Simulation summary

RPBE predicts that a sheet of AgBiCl₄ has a computed smallest direct gap of 1.927 eV.
DFT (r2SCAN) predicts that Ga₂O₆ScY [P-3m1, No. 164] (under biaxial strain of -1.5% in the (10-10) plane) has a computed smallest direct gap of 3.725 eV.
When LiF (Fm-3m) is measured, the band gap is 14.0 eV. WC predicts that wurtzite lithium fluoride has a computed smallest direct gap of 7.384 eV.
PBE0@PBE predicts that Cd₅S₂Se₄Zn [P3m1, No. 156] has a computed smallest direct gap of 2.263 eV.
DFT-PBE predicts that AlMgO₄Sc [R3m, No. 160] (uniaxially strained by -0.8% along [11-20]) has a computed smallest direct gap of 4.257 eV.
mBJ predicts that MgCdZn4O6 [P2/m] (+0.8% biaxial strain in the (001) plane) has a computed smallest direct gap of 2.806 eV.
GW (G0W0 from PBE) gives ordered Mg₀.₇₅Zn₀.₂₅O [Cmmm, No. 65] a computed smallest direct gap of 5.354 eV.
HSE06@PBE predicts that In5Ga3Te8 [P3m1] has a computed smallest direct gap of 0.719 eV.
DFT (LDA) predicts that Hf2TiS6 [P-3m1] (+1.6% biaxial strain in the (0001) plane) has a computed smallest direct gap of 0.221 eV.
hybrid DFT (HSE06) predicts that BN₂Sc [Pna2₁, No. 33] has a computed smallest direct gap of 3.149 eV.
In the lab, unstrained CaTiO3 (orthorhombic perovskite, Pnma) shows a smallest direct gap of 3.5 eV (Gamma-Gamma, approximate). GW (G0W0 from LDA) gives calcium titanium trioxide [R3m, No. 160] (constrained to the SrTiO₃ lattice) a computed smallest direct gap of 4.897 eV.
PBE0@PBE predicts that ordered In₀.₂₅Ga₀.₂₅Al₀.₅N [I-4, No. 82] has a computed smallest direct gap of 4.114 eV.
rev-vdW-DF2 predicts that boron antimonide [P-6m2, No. 187] (remark: doubtful: the gap is so narrow that the bands may be crossed or inverted) has a computed smallest direct gap of 0.211 eV.
WC gives AlTaO4 [Pbcn] a computed smallest direct gap of 3.333 eV.
revPBE predicts that CdO₂Sn [P4/nmm, No. 129] has a computed smallest direct gap of 1.316 eV.
In experiments on unstrained SiC (3C, F-43m), the smallest direct gap is 6.0 eV (298 K). HSE06@PBE predicts that carborundum [P6₃mc, No. 186] (under biaxial strain of +1% in the (0001) plane) has a computed smallest direct gap of 4.124 eV.
hybrid DFT (HSE06) predicts that a sheet of ordered ZrS₀.₂₅Se₁.₇₅ has a computed smallest direct gap of 1.272 eV.
HSE06@PBE gives yellow indium triiodide (under biaxial strain of -3% in the (001) plane) a computed smallest direct gap of 2.969 eV.
GW (G0W0 from LDA) predicts that tetragonal lead(II) titanate [P4mm, No. 99] (under biaxial strain of +1% in the (110) plane) has a computed smallest direct gap of 3.844 eV.
HSE06@PBE gives ordered Ga₀.₅Al₀.₅As₀.₅Sb₀.₅ [R3m, No. 160] (+1.5% axial strain along [0001] at fixed cross-section) a computed smallest direct gap of 0.948 eV.
HSE06@PBE predicts that palladium thiophosphate [P-3m1, No. 164] (uniaxially strained by -3% along [1-100]) has a computed smallest direct gap of 2.688 eV.
Measurements on ZnS (P63mc) find a band gap of 3.84 eV (6H). HSE06@PBE predicts that 6H-zinc monosulfide has a computed smallest direct gap of 3.573 eV.
In experiments on unstrained BeO (wurtzite, P63mc), the band gap is 10.6 eV. DFT-PBEsol predicts that wurtzite beryllium monoxide [P6₃mc, No. 186] (+3% axial strain along [0001] at fixed cross-section) has a computed smallest direct gap of 7.088 eV.
Measurements on unstrained CsPbCl1.5Br1.5 (alloy, Pnma) find a band gap of 2.72 eV. HSE06@PBE predicts that ordered CsPbCl₁.₅Br₁.₅ [Pmmm, No. 47] (uniaxially strained by +0.8% along [010]) has a computed smallest direct gap of 2.074 eV.